First-principles data

Formula & Symmetry & Case & Functional & Remark & Result & measured \\
\hline
Mo₂NiRh & #59 & +0.75% biaxial strain in the (001) plane & r2SCAN & - & cell length a 4.386 Å; cell length b 5.348 Å; c-axis length 4.731 Å; density 10.58 g/cm³; average nearest-neighbor distance 2.642 Å; shortest Rh nearest-neighbour distance 2.674 Å & - \\
BaIrO₂ & #63 & +2% biaxial strain in the (010) plane & rVV10+SOC & - & near-Fermi-level density of states (DOS, window half-width ≈ 0.2 eV) 0.425 states/eV per atom & - \\
WP & Fm-3m & - & HSE06 & - & near-Fermi-level density of states (DOS, window half-width ≈ 0.2 eV) 0.888 states/eV per atom; average Fermi velocity 6.181 10⁵ m/s & - \\
CoFe₆Si & #123 & +1.5% biaxial strain in the (110) plane, other dimensions held & PBEsol & - & magnetic moment per atom 1.81 μB/atom & - \\
Nb₆TaZr & #38 & - & optB86b-vdW & - & average volume per atom 18.3 Å^3/atom & - \\
Mn3P & I-4 & +1.6% uniaxial strain along [001] & SevenNet-l3i5 (machine-learned potential) & - & average volume per atom 11.0 Å^3/atom & unstrained Mn3P (I-4): volume = 12.13 Å³/atom (diffraction) \\
SrCu2O2 & I41/amd & +2% biaxial strain in the (100) plane, other dimensions held & MACE-MPA-0 (machine-learned potential) & - & strain energy per atom 7.267 meV/atom; average of the two in-plane principal stresses (tension taken as positive) 3.596 GPa & - \\
scandium dioxide & #12 & -2.4% biaxial strain in the (001) plane & HSE12 & - & CBM effective mass 1.42 m0 & - \\
PbS₅Sn₄ & #166 & - & vdW-DF & doubtful: it includes the strain energy of another functional's geometry & E_f -0.61 eV/atom & - \\
SSiTe₂Tl₂ & #107 & - & PET-OMat-S (machine-learned potential) & - & E_f -0.14 eV/atom & - \\
Mg₂O₇Ta₂ & #12 & -0.5% uniaxial strain along [100] & PBEsol & - & average volume per atom 13.5 Å^3/atom & - \\
C₆H₁₄Se₅ & #5 & at 3 GPa & r2SCAN & doubtful & harmonic average of the effective mass of holes over crystal directions 1.359 m0 & - \\
Ni2In-type FeGeMn & - & - & PBEsol & - & near-Fermi-level density of states (DOS, window half-width ≈ 0.2 eV) 0.746 states/eV per atom; spin polarisation in the vicinity of the Fermi level 0.34 %; largest local magnetic moment (spin contribution) 2.203 μB & - \\
O₈STeZn₂ & #115 & - & r2SCAN & doubtful & harmonic average of the effective mass of holes over crystal directions 3.334 m0 & - \\
O₈Si₃Ti & #10 & +1% biaxial strain in the (001) plane & rigid-ion Morse (force field) & - & strain energy per atom 2.935 meV/atom; average of the two in-plane principal stresses (tension taken as positive) 5.230 GPa & - \\
Al₃As₂B₃P₄ & #156 & - & TASK & - & CBM effective mass 0.43 m0 & - \\